{"compound": "Bi4Si3O12", "space_group": "I-43d", "method": "HSE06", "calculated band gap [eV]": 5.38, "experiment": "optical gap = 4.35 eV (single crystal, transmission cut-off wavelength)"}
{"compound": "Zr4Co2N", "space_group": "Fd-3m, #227", "method": "r2SCAN", "bulk modulus K [GPa]": 153}
{"compound": "InZr2Te4", "space_group": "P-3m1, #164", "method": "r²SCAN+rVV10", "rigidity modulus [GPa]": 20, "Young's modulus of elasticity [GPa]": 50}
{"compound": "PtGe2", "space_group": "Cmce, #64", "method": "r2SCAN", "net spin moment [μB/atom]": 0.00}
{"compound": "orthorhombic YF3", "system": "interstitial magnesium atom (Mg_i)", "method": "r²SCAN, against HSE06's band edges", "donor CTL below the CB minimum [eV]": 1.52, "acceptor level above the VBM [eV]": 9.09, "ionisation energy of the defect's deepest level with respect to the closer band edge [eV]": 1.98}
{"compound": "Ti3V3Ge5(1 0 0) slab", "space_group": "C2/m, #12", "method": "r2SCAN", "Ead (intact H2O, r2SCAN) [eV]": -1.45}
{"compound": "δ′-Ti2N", "space_group": "I41/amd", "system": "no spin", "method": "r²SCAN+rVV10", "density [g/cc]": 4.86, "E_coh [eV atom⁻¹]": 6.37, "N(EF) [per eV per atom]": 0.41, "experiment": "Ti2N (P42/mnm): density = 4.91 g/cm³ (X-ray density)"}
{"compound": "Ba3Hf2O7", "space_group": "I4/mmm, #139", "method": "HSE06 with spin-orbit coupling where it matters, at 300 K", "conduction-band DOS effective mass from HSE06 [m₀]": 0.99}
{"compound": "Sc4GeSe3", "space_group": "Pm-3m", "method": "r²SCAN+rVV10", "rigidity modulus [GPa]": 58, "Young's modulus of elasticity [GPa]": 143}
{"compound": "Zr5Pb3Si(11-20) slab", "space_group": "P63/mcm, #193", "method": "r2SCAN", "electron work function [eV]": 3.99}
{"compound": "gamma2-Mn5Al8", "space_group": "R3m", "method": "r2SCAN", "formation energy from the elements [eV atom⁻¹]": -0.18, "experiment": "formation enthalpy = -40.8 kcal/mol (298 K)"}
{"compound": "half-Heusler ScRhTe(3 3 1) slab", "method": "r²SCAN+rVV10", "remark": "may be polar", "E_surf [J/m²]": 1.49}